Computed values

With OFR2, we obtain for Sc2PBi (P6_3/mmc) an enthalpy of formation of -1.18 eV per atom.
With HSE06, we obtain for CaWO4 (I41/a) a calculated bandgap energy of 5.28 eV.
With PBEsol, we obtain for Ni2Cu3 (C2/m) a calculated bandgap energy of 0.00 eV.
Calculations on Bi4As2S3 (P-3m1) with LDA (remark: doubtful) yield a direction-averaged hole mass mh (harmonic mean) of 0.202 mₑ.
Calculations on γ′-Ni3Al (Pm-3m) (+3.6% biaxial strain in the (110) plane, other dimensions held) with SOGGA yield a density of states within about 0.2 eV of the Fermi energy of 0.946 states/eV per atom, an avg. Fermi velocity vF of 2.286 10⁵ m/s, a spin polarisation of the electronic states near the Fermi level of -44.65 %, a maximum local spin moment of 0.260 μB, an E(ε) − E(0) of 38.45 meV/atom and an average in-plane stress (σxx + σyy)/2 (tensile > 0) of 14.79 GPa. Experimentally, unstrained Ni3Al (cubic Cu3Au type (L1_2), Pm-3m) has an ordered moment of 0.075 μB (for Ni, magnetisation).
Calculations on GaAl2BN4 (I-42m) (at p = 9 GPa) with HSE06 yield a calculated bandgap energy of 4.39 eV.
Calculations on TaPt2S5Te (Cm) with r2SCAN+D3(BJ) yield a calculated bandgap energy of 0.00 eV.
With SG4, we obtain for Zn3CdGa2P2N8 (P1) a calculated smallest valence-to-conduction band gap at the same k-point of 1.694 eV.